Simulation summary

Calculations on WMoAl4 (P4/mmm) with a learned potential, on a structure that the potential relaxed and DFT didn't yield a V_MLIP (MLIP-relaxed geometry, not DFT-relaxed) of 15.16 Å^3/atom, an energy of formation ΔEf from a machine-learned interatomic potential at the geometry optimized with that potential rather than DFT of -0.023 eV per atom and a machine-learned force field energy above the hull of competing phases (MLFF-optimised geometry, not optimised by DFT) of 241 meV atom⁻¹. Calculations on La2BiI2 (P-3m1) with vdW-DF-cx yield a mass per unit volume of 6.29 g/cm³, a decomposition energy (negative if stable) of 3 meV atom⁻¹ and a D(EF) of 0.41 per eV per atom. Calculations on hexagonal CsCdBr3 with DFT-HSE06 yield a calculated direct band gap of 4.12 eV. Experimentally, it has an optical gap of 4.1 eV (experimental value quoted from earlier work). With r2SCAN+rVV10, we obtain for Ag3NbTe4 (P-43m, no. 215) an enthalpy of formation of -0.25 eV per atom. Calculations on Co3NiB4 (Pm, no. 6) with DFT-r2SCAN yield a V/N of 7.7 Å^3/atom. With DFT-r2SCAN, we obtain for Na2Zn2O3 (P21/c) a V/N of 12.7 Å^3/atom. When it is measured, the volume is 12.91 Å³/atom (diffraction). With VASP (PBEsol), we obtain for tantalum-doped WS2 with a dopant concentration of 10^20.6 cm⁻³, annealed at 425 °C after growth at 1000 °C, an anion share of 0.8 and a hydrogen partial pressure of 10^−3.5 bar (remark: hydrogen from H2 or its compound with the anion, whichever gives it the lower chemical potential; an upper limit) a log10 of the compensating charge density in cm⁻³ of 12. Calculations on a single hole in the corundum polymorph of In2O3 subjected to −1% and +1% strains with our DFT code (PBEsol with a tuned U) yield an energy gain upon self-trapping of 0.149 eV, an Ea (hopping) of 0.308 eV and a photoionization energy of the trapped carrier of 1.37 eV. With DFT-PBE, we obtain for V3Pt (P4/mmm) an enthalpy of formation of -0.29 eV per atom. With VASP (PBE-TS), we obtain for a system of composition SiHCl3 a lattice energy (U) of 42.5 kJ mol⁻¹, a Vm of 79.3 cm³/mol and a volumetric mass density of 1.71 g/cm³. With DFT-PBE, we obtain for PdBi(10-12) surface (P63/mmc, no. 194) a WF of 4.36 eV. With our DFT code (PBE-D3), we obtain for HF/trifluoroacetic acid at 240 °C and 1500 Pa (remark: the pressure is the additive's, beside 1,000 Pa of HF) a transition-state energy with the helper on nitride of -0.64 eV, a fractional contribution of the additive to the nitride etch rate of 0.76, a saddle point energy for additive-assisted oxide etching of 0.03 eV, a common logarithm of the nitride etching rate in nanometres per minute of 0.02 and a log₁₀(selectivity for nitride) of 3.66. With the study of doping limits (r2SCAN+rVV10, against HSE06's band edges), we obtain for Ca2CuCd2P3 (P63/mmc, no. 194) an EF − EV at the p-type doping limit of -0.40 eV and an EC − EF at the n-type doping limit of 0.78 eV. Calculations on the cation-first InAs/Ga2In2PAs3 interface with Ga2In2PAs3 under +0.25% strain with our DFT code (r2SCAN) (remark: positive if it keeps its carrier in the second material) yield a VBM offset of -0.212 eV and a ΔEc of -0.248 eV. With DFT-r2SCAN, we obtain for PON (C2/c) an energy gain upon hole self-trapping of 0.56 eV and a self-trapped hole level depth of 1.35 eV. With DFT-PBE, we obtain for Lu2Os (I4/mmm, no. 139) a mass per unit volume of 12.76 g/cm³, a decomposition energy (negative if stable) of 26 meV atom⁻¹, an E_coh of 5.86 eV per atom and a D(EF) of 0.41 per eV per atom.